Calculated properties

Formula, Symmetry, System, Functional, Remark, Result, experiment
high-pressure clinoenstatite (MgSiO3), C2/c, at 2 GPa, DFT (PBEsol), -, calculated min. direct gap 4.797 eV, "MgSiO3 (enstatite, Pbca) at ambient pressure: band gap = 8.8 eV (300 K, normal-incidence specular reflectance)"
LaInO₃, No. 194, -2% strain applied along the [112̄0] axis, DD-PBE0, -, calculated min. direct gap 4.586 eV, -
CaMg3O2S2, C2, -, HSE06 hybrid DFT, -, calculated min. direct gap 4.146 eV, -
K₂TiTeO₆, No. 225, -, HSE06 hybrid DFT, -, calculated min. direct gap 2.997 eV, -
ZrNiGe half-Heusler, -, "+3% (001) biaxial strain, out-of-plane dimension fixed", MS2, -, calculated min. direct gap 1.017 eV, -
NaAlH₂, No. 63, -, DFT (PBEsol), -, calculated min. direct gap 0.792 eV, -
Na2MgZrSe4, P2/m, +1% biaxial strain in the (010) plane, mTASK, -, calculated min. direct gap 1.652 eV, -
ordered Mg₀.₂₅Hg₀.₇₅Se₀.₂₅Te₀.₇₅, No. 160, +1.6% biaxial strain parallel to (0001), DFT-LDA, doubtful: the gap is so narrow that the bands may be crossed or inverted, calculated min. direct gap 0.030 eV, -
SbSO, I4/mmm, -, HISS, doubtful, calculated min. direct gap 1.713 eV, -
InAlSb2, R3m, +1.5% biaxial strain in the (0001) plane, DFT-LDA, doubtful: the gap is so narrow that the bands may be crossed or inverted, calculated min. direct gap 0.106 eV, -
ordered CdS₀.₄Se₀.₆, No. 166, -, HSE06 hybrid DFT, -, calculated min. direct gap 0.823 eV, -
ordered MgZn₀.₅Cd₀.₅PtO₄, No. 44, -, HSE06 hybrid DFT, -, calculated min. direct gap 2.707 eV, -
Li₄OBr₂, No. 139, -, DD-RSH-CAM, -, calculated min. direct gap 7.565 eV, -
Sr₂Ca₂P₂S, No. 139, -, DD-RSH-CAM, -, calculated min. direct gap 1.727 eV, -
Ca₂Zn₃Se₃TeS, No. 8, -, HSE06 hybrid DFT, -, calculated min. direct gap 2.066 eV, -
ordered Ba₀.₅Ca₀.₅BiO₂I, No. 38, +2% biaxial strain parallel to (001), MS-B86bl, -, calculated min. direct gap 3.331 eV, -
HgSiF₆, No. 148, using the HgGeF₆ cell parameters, PBE0, -, calculated min. direct gap 6.215 eV, -
CdBe₆S₇, No. 160, -, HSE06 hybrid DFT, -, calculated min. direct gap 2.803 eV, -
ordered Mg₀.₂₅Cd₀.₇₅S₀.₂₅Se₀.₇₅, No. 160, +2% biaxial strain parallel to (0001), HSE06 hybrid DFT, -, calculated min. direct gap 1.832 eV; E(ε) − E(0) 6.126 meV/atom; average in-plane stress (tensile positive) 1.762 GPa, -
K₂CdSiTe₄, No. 121, [110]–[001] shear strain: +3.6%, r2SCAN meta-GGA, -, calculated min. direct gap 1.456 eV, -
Na₂LaBiTeS₃, No. 6, "+1% strain along the [001] axis, no transverse cell relaxation", evGW@r²SCAN, -, calculated min. direct gap 3.304 eV, -
Sn₃S₄Se₂, No. 156, -, evGW0@PBEsol, -, calculated min. direct gap 2.056 eV, -
LaYCN2O2, P3m1, at 5 GPa, evGW0@PBEsol, -, calculated min. direct gap 5.620 eV, -
CuBiS₂, No. 122, -, DFT (PBEsol), doubtful: the result may owe much to the strain of another method's geometry, calculated min. direct gap 0.644 eV, CuBiS2 (Pnma): band gap = 1.65 eV
InGa₅PSb₅, No. 156, -, r²SCANh+SOC, "doubtful: the k-points may have missed a band edge, or a crossing of bands", calculated min. direct gap 0.493 eV, -
K₂CdThTe₄, No. 10, -, DSH, -, calculated min. direct gap 2.015 eV, -
AgTl₂GaF₆, No. 164, -, ωB97X, -, calculated min. direct gap 9.789 eV, -
RaPbSe₂, No. 166, -, HSE06 hybrid DFT, -, calculated min. direct gap 2.200 eV, -
beta-Ge3N4, P63/m, +1.2% shear strain between [1-100] and [11-20], CAM-B3LYP, -, calculated min. direct gap 6.966 eV, -
rhombohedral WS₂, -, [11̄00]–[112̄0] shear strain: +3%, HSE06+D3(BJ), -, calculated min. direct gap 2.324 eV, "unstrained WS2 (3R, R3m): smallest direct gap = 2.06 eV (77 K, A exciton transition energy, exciton binding not added)"
Sb₂S₂Se, No. 166, -, r²SCANh, -, calculated min. direct gap 1.163 eV, "Sb2S2Se (alloy, Pnma): band gap = 1.42 eV (film, optical transmission)"
HgCN₂, No. 14, +2.4% strain applied along the [001] axis, DD-RSH-CAM, -, calculated min. direct gap 4.313 eV, -